At the DFT (PBEsol) level, Pd8In [I4/mmm] shows a volume of 15.0 Å^3/atom.
At the r2SCAN meta-GGA level, CaPt3CuB [P6/mmm] (on the lattice of CaNi3CuB) shows a near-Fermi-level density of states (DOS, window half-width ≈ 0.4 eV) of 0.222 states/eV per atom.
At the DFT (PBEsol) level, Pd2Au8InSn [P-1] (-0.75% biaxial strain in the (001) plane) (remark: doubtful) shows a strain energy per atom of 0.858 meV atom⁻¹.
According to DFT (PBEsol), Ti3Cu5 [Cmmm] (on the lattice of Ti3Co5) has a theoretical energy band gap of 0.00 eV.
According to PET-OMat-S (machine-learned potential), RbCd4P2Sb [R-3m] has a modulus of rigidity (Hill average) of 16.79 GPa, a VRH Young's modulus of 43.05 GPa, an elastic tensor component C11 of 70.09 GPa, an elastic tensor component C12 of 26.31 GPa, an elastic tensor component C13 of 18.49 GPa and an elastic tensor component C33 of 41.99 GPa.
At the DFT-LDA level, NaSrSb [P63/mmc] shows a wavenumber of the lowest-lying optical phonon at the Brillouin zone centre (negative if imaginary) of 69.43 cm⁻¹.
At the TM level, Xe [P63/mmc] (at 4 GPa) shows a theoretical minimum vertical band gap of 6.671 eV. As measured, Xe (solid, Fm-3m) at ambient pressure has a band gap of 9.33 eV.
According to HSE06 hybrid DFT, orthorhombic BaCu2Se2 (+3% biaxial strain in the (001) plane) has a theoretical minimum vertical band gap of 1.716 eV and an optical transition energy (median) of 5.396 eV. When unstrained BaCu2Se2 (Pnma) is measured, the band gap is 1.8 eV (powder, 295 K, diffuse reflectance).
At the r2SCAN meta-GGA level, AgLi2AcBi2 [P-3m1] (on the lattice of NaLi2AcBi2) shows a mean nearest-neighbour distance of 3.019 Å and an average nearest-neighbor distance at the 12-coordinate Ag site of 3.196 Å.
According to SCAN, CrAs2 [P-6m2] has a volume of 16.8 Å^3/atom.
According to r2SCAN meta-GGA, LaFeAl4 [Pmma] has a theoretical energy band gap of 0.00 eV.
At the PBE0@PBE level, HfSn3O8 [Cmmm] shows a theoretical energy band gap of 4.40 eV.
According to PBEsol+DMFT, Ni2Cu3Pt3Al2 [Pm] has a maximum PM-phase persistent d-shell moment of 0.441 Bohr magnetons, a largest equal-time local magnetic moment of any d shell of 1.044 Bohr magnetons and a quasiparticle mass enhancement of 1.802.
According to BEEF-vdW, Ni2Se3S [Cm] has a near-Fermi-level density of states (DOS, window half-width ≈ 0.4 eV) of 0.483 states/eV per atom.
At the HSE06 hybrid DFT level, Mg2Hg2SSe3 [R3m] (+0.75% uniaxial strain along [1-100]) shows a theoretical energy band gap of 0.92 eV.
At the LAK level, ZrSn2S4Se2 [Cm] (remark: doubtful: it includes the strain energy of another functional's geometry) shows a formation energy of -0.83 eV per atom.
At the DFT (PBEsol) level, Cu2CdGeS3Se [Cm] shows a modulus of rigidity (Hill average) of 28.06 GPa, a VRH Young's modulus of 75.00 GPa, a νH of 0.337, a longitudinal acoustic velocity (polycrystalline average) of 4.758 km s⁻¹ and an aggregate shear-wave velocity VS of 2.362 km s⁻¹.
At the GAM level, ZnInAlTe4 [I-4] shows a theoretical minimum vertical band gap of 1.259 eV.
According to TPSSh, HgGe2O5 [P-1] has a theoretical minimum vertical band gap of 2.369 eV.
According to r2SCAN meta-GGA, PdAuIn [Imma] has a formation energy of -0.35 eV per atom.
At the BEEF-vdW level, K4AuI2Cl [Imma] (remark: doubtful: it includes the strain energy of another functional's geometry) shows a total energy with respect to the P-1-ordered phase of -4.659 meV atom⁻¹.
At the r2SCAN meta-GGA level, Ca5Te4Se [C2/m] shows a density of 4.191 g/cm3, a mean nearest-neighbour distance of 3.105 Å, an a of 14.79 Å, a lattice parameter b of 4.452 Å, a c-axis length of 10.93 Å and a conventional-cell β of 119.5 deg.
According to Stillinger-Weber (force field), Cd4HgS4Te [Cm] (-1.6% biaxial strain in the (001) plane) has a strain energy per atom of 4.637 meV atom⁻¹ and an average in-plane stress (σxx + σyy)/2 (tensile > 0) of -1.788 GPa.
At the DFT (PBEsol) level, Fe5Ni6Al [Immm] shows a formation energy of -0.15 eV per atom.